First-principles data

- hexagonal InGaO3(10-11): r²SCAN surface energy 1.42 J/m^2
- CsCl-type ruthenium monosilicide: anisotropic Eliashberg theory in r2SCAN anisotropic Eliashberg T_c (r2SCAN, with any spin-orbit correction) 0.0 K
- Co2Ni4Cu (R-3m): GGA-PBEsol bulk elastic modulus 225 GPa
- Li2BiNi3O8 (R-3): Boltzmann equation in r2SCAN+U κ_C/(κ_P + κ_C) at room temperature (r2SCAN+U phonon BTE) 3.06 %, mean phonon Γ/ω (r2SCAN+U, 300 K) 1.3 %
- Na6OTe2 (P-3m1): DD-r2SCANH with spin-orbit coupling E_g^dir − E_g (DD-r2SCANH) 0.04 eV
- ZnMoN2 (P63mc): r2SCANh theoretical direct gap E_g^dir 2.04 eV, theoretical band gap in the presence of spin-orbit coupling 0.54 eV, ρ 7.55 g/cm3, energy relative to competing phases 6 meV atom⁻¹
- Mn2Co3Al (P-3m1): phonons alone in PBEsol, with the spins held in order, at 300 K intrinsic (phonon-limited) resistivity ρ at room temperature 53.37 μΩ·cm, electron mean free path due to electron-phonon scattering at room temperature 3.9 nm
- Sc2Se2S (Fddd), temperature: 300: r²SCAN κ_L,c(300 K) from DFT (r2SCAN) + phonon BTE 4.04 W/m·K
- LaFeB (I4/mmm): revTPSS (remark: the magnetic order is undecided) largest local moment 0.23 Bohr magnetons, magnetisation μ_0M 0.00 T, absolute DOS spin polarization at E_F 0.00 %, energetic preference for ferromagnetism over the lowest-lying alternative ordering 0.0 meV per magnetic atom
- chalcopyrite CuGaS2 (I-42d), temperature: 300: HSE maximum directional lattice thermal conductivity κ_lat at room temperature (BTE with HSE06 force constants) 10.18 W/m·K, direction-averaged LTC in the isotopically pure limit at room temperature (phonon BTE at the HSE06 level) 9.44 W/m·K, Γ_4ph/Γ_total of heat-carrying modes (300 K, BTE, HSE06) 13.7 %, phonon mean-free-path at a normalised accumulated thermal conductivity of 0.5 at room temperature (Peierls–Boltzmann equation, HSE06) 189.5 nm, κ_ph(300 K) along a from HSE06 Boltzmann transport calculations 8.99 W/m·K, b-axis lattice thermal conductivity at room temperature (HSE06, phonon BTE) 8.99 W/m·K [measured: thermal conductivity 9.3 W/(m K) (295 K)]
- Ba4Te2I3 (P-3m1): vdW-DF-cx net spin moment 0.00 μ_B/atom
- Fe2GeO4 (Fd-3m), temperature: 300, mass of: O, mass: 4.0: Boltzmann equation in the hybrid HSE06, with O's mass set to 4 (remark: without scattering by spins, k-mesh untested) κ_ph,b (300 K, HSE06 BTE, modified mass for one atomic species) 19.78 W/m·K, HSE06 phonon thermal conductivity in the c direction at room temperature from the Boltzmann transport equation with the mass of one atomic species changed 17.63 W/m·K
- YC (Fm-3m), (211) surface: r²SCAN electron work function 3.14 eV
- Cu2SiSe3 (Cc): r²SCAN κ_lat along the a axis at room temperature from the phonon Boltzmann equation in r2SCAN 3.37 W/m·K, component of the lattice thermal conductivity tensor along b at room temperature (DFT-r2SCAN, BTE) 3.49 W/m·K, κ_L,c(300 K) from DFT (r2SCAN) + phonon BTE 3.75 W/m·K, phonon MFP at 50% of cumulative κ_L at room temperature from the Boltzmann transport equation with r2SCAN 133.8 nm, κ_L (avg., isotopically pure, 300 K, r2SCAN-BTE) 3.49 W/m·K, four-phonon scattering fraction for heat-carrying modes at room temperature from the Boltzmann transport equation with r2SCAN 13.1 %
- Zr4AsTe5 (C2/m), spin-orbit: if heavy: the Boltzmann equation for a metal (on r2SCAN's electron-phonon coupling, with PBEsol's spin-orbit correction) ρ_ph(300 K) from r2SCAN with any SOC correction 175.36 μΩ·cm, phonon-limited resistivity along the most conductive direction at room temperature 99.30 μΩ·cm, ρ_max/ρ_min over crystal directions 5.68, r2SCAN electron mean free path at room temperature, including any spin-orbit correction 2.8 nm, electron Drude lifetime τ_D at room temperature from r2SCAN, with spin–orbit correction if any 7.5 fs, ρ(300 K) for 8 nm × 8 nm wire (r2SCAN, SOC-corrected where applicable) 124.7 μΩ·cm
- Ca2HgCdS4 (I-42m): r2SCAN+rVV10 E_f -1.28 eV atom⁻¹